We ran PET-MAD-S 1.6 (machine-learned potential) on RbNa2BiBr6 in R3, #146 and found that its K0 is 15 GPa. We ran LDA on Cu2ZnPbSe4 in I-4, #82 and found that its density of states within about 0.2 eV of the Fermi energy is 0.296 states/eV per atom. When Ir2Rh2Cu in Cm, #8 (at 20 GPa) is calculated with HISS, the density of states within about 0.2 eV of the Fermi energy is 0.659 states/eV per atom. We ran HSE06 on W2SnP in P4mm, #99 and found that its elastic stiffness c13 is 116.0 GPa, its elastic stiffness c33 is 267.6 GPa, its elastic stiffness c44 is 130.0 GPa, its VRH Poisson's ratio is 0.225, its polycrystalline P-wave velocity is 5.118 km s⁻¹ and its polycrystalline shear wave velocity is 3.048 km s⁻¹. When barium thioaluminate in Cccm, #66 is calculated with PET-MAD-S 1.6+D3(BJ) (machine-learned potential), the isotropic shear modulus μ (Hill approximation) is 22.30 GPa, the Hill-averaged Young's modulus is 55.97 GPa, the VRH Poisson's ratio is 0.255, the polycrystalline P-wave velocity is 4.757 km s⁻¹, the polycrystalline shear wave velocity is 2.729 km s⁻¹ and the Debye temperature from elastic wave velocities is 307.4 K. We ran r2SCAN on YTiP2 in R-3m, #166 and found that its basal-plane resistivity scaling figure of merit (ρ0λ) is 14.56 10⁻¹⁶ Ω m² and its product of resistivity and electron mean free path along the c direction is 12.71 10⁻¹⁶ Ω m². We ran HSE06 on ZrTiSi in I4/mmm, #139 (+1.2% biaxial strain in the (001) plane) and found that its density of states within about 0.2 eV of the Fermi energy is 0.752 states/eV per atom, its total energy per atom referenced to zero strain is 4.058 meV/atom and its direction-averaged in-plane stress σip (positive for tension) is 3.092 GPa. We ran PBEsol on Ti2Al in P63/mmc, #194 and found that its elastic stiffness c33 is 233.9 GPa, its elastic stiffness c44 is 70.56 GPa, its VRH Poisson's ratio is 0.261, its polycrystalline P-wave velocity is 7.119 km s⁻¹, its polycrystalline shear wave velocity is 4.050 km s⁻¹ and its Debye temperature from elastic wave velocities is 531.2 K. We ran HSE06+BSE on ordered Si0.25Sn0.75O2 in C2/m, #12 and found that its index of refraction at 589 nm (excitons included) is 2.006. When Zn2AlGaP2O2 in Pc, #7 is calculated with AK13, the electron effective mass is 0.29 m_0. When WRhNi4 in F-43m, #216 is calculated with r2SCAN, the theoretical VBM–CBM gap is 0.00 eV. We ran r2SCAN on BaSrCdAs2 in Cmc21, #36 (-2% biaxial strain in the (001) plane) and found that its wavenumber of the lowest-lying optical phonon at the Brillouin zone centre (negative if imaginary) is 62.10 cm-1. When CsHgBrICl in P21/m, #11 is calculated with LAK (remark: doubtful: it includes the strain energy of another functional's geometry), the formation energy per atom is -1.23 eV/atom. When AuCu2Sn in I-4m2, #119 is calculated with PBEsol, the elastic stiffness c33 is 170.0 GPa, the elastic stiffness c44 is 24.28 GPa, the direction-averaged Drude plasma frequency is 6.759 eV, the bare in-plane plasma frequency ωp,ab is 7.032 eV, the intraband plasma energy for polarisation parallel to the c axis is 6.175 eV and the directionally averaged resistivity–mean free path product is 10.56 10⁻¹⁶ Ω m². When HfNbVN3 in P312, #149 is calculated with PET-OMat-S (machine-learned potential), the isotropic shear modulus μ (Hill approximation) is 132.8 GPa, the Hill-averaged Young's modulus is 342.1 GPa, the elastic stiffness c11 is 387.4 GPa, the elastic stiffness c12 is 175.4 GPa, the elastic stiffness c13 is 191.8 GPa and the elastic stiffness c33 is 562.9 GPa. When La2Br4ICl in Amm2, #38 (at 1 GPa) is calculated with r2SCAN, the maximum first-shell Cl–neighbour separation r_max is 2.834 Å and the relative volume variation is -7.001 %. We ran TM on ordered W1.5Mo0.5Ru in P4/mmm, #123 (on the lattice of Nb3MoRu2) and found that its density of states within about 0.2 eV of the Fermi energy is 1.472 states/eV per atom. We ran r2SCAN on Hf8Rh2AgAu in I4/mmm, #139 and found that its lattice constant a is 4.574 Å, its c is 22.39 Å, its density is 13.74 g cm⁻³, its nearest-neighbor distance averaged over all atoms is 2.901 Å, its distance from silver to the closest atom in its first coordination shell is 2.983 Å and its maximum first-shell Ag–neighbour separation r_max is 3.235 Å. When Mo2N in P63/mmc is calculated with r2SCAN, the wavenumber of the lowest-lying optical phonon at the Brillouin zone centre (negative if imaginary) is -25.98 cm-1. When ordered Cd0.125Zn0.875Te in P3m1, #156 is calculated with r2SCAN+D3(BJ), the volume is 28.8 Å3/atom. We ran PET-OMAD-S+D3(BJ) (machine-learned potential) on CaAg2Se2 in P-3m1 and found that its formation energy per atom is -0.83 eV/atom. When Ge3SSeTe4 in P3m1, #156 is calculated with rev-vdW-DF2, the volume is 27.0 Å3/atom. We ran GFN1-xTB (tight binding) on Ti3O in R-3c, #167 (remark: without LO-TO splitting) and found that its highest-frequency Γ mode without LO–TO splitting is 307 cm-1. When Hg5Zn2Te7 in I-4m2 is calculated with PBEsol, the formation energy per atom is -0.21 eV/atom. When cooperite (platinum(II) sulfide) (at 3 GPa) is calculated with PBEsol (remark: without LO-TO splitting), the highest-frequency Γ mode without LO–TO splitting is 488 cm-1. We ran PBEsol on LaLuCo2Si2 in Imma, #74 (+2.4% uniaxial strain along [100]) and found that its volume is 17.6 Å3/atom. When magnesium sesquicarbide in C2/m, #12 (+3.6% uniaxial strain along [001], other dimensions held) is calculated with PBEsol (remark: without LO-TO splitting), the highest-frequency Γ mode without LO–TO splitting is 1688 cm-1. When AuRhS2 in R-3m, #166 is calculated with HISS, the Debye temperature from elastic wave velocities is 287.4 K. We ran r2SCAN+D3(BJ)-ATM on In3Ga3Sb2AsP3 in Cm and found that its directional harmonic mean hole mass ⟨1/mh*⟩⁻¹ is 0.139 m_0 and its excess enthalpy over a mechanical mixture of Cm In3Ga3Sb2P4 and Cm In3Ga3Sb2As4 is 0.930 meV/atom. We ran LDA on ordered Mg0.6Zn0.2Cd0.2 in Imm2, #44 (at 0.5 GPa) and found that its density of states within about 0.2 eV of the Fermi energy is 0.311 states/eV per atom. We ran OFR2 on PtIr2Cu in P4/mmm, #123 and found that its volume is 13.8 Å3/atom. We ran PET-OMat-S (machine-learned potential) on gadolinium pyrosilicate in C2/m, #12 and found that its volume is 13.8 Å3/atom. When Gd2Si2O7 (P-1) is measured, the volume is 12.29 Å³/atom (diffraction).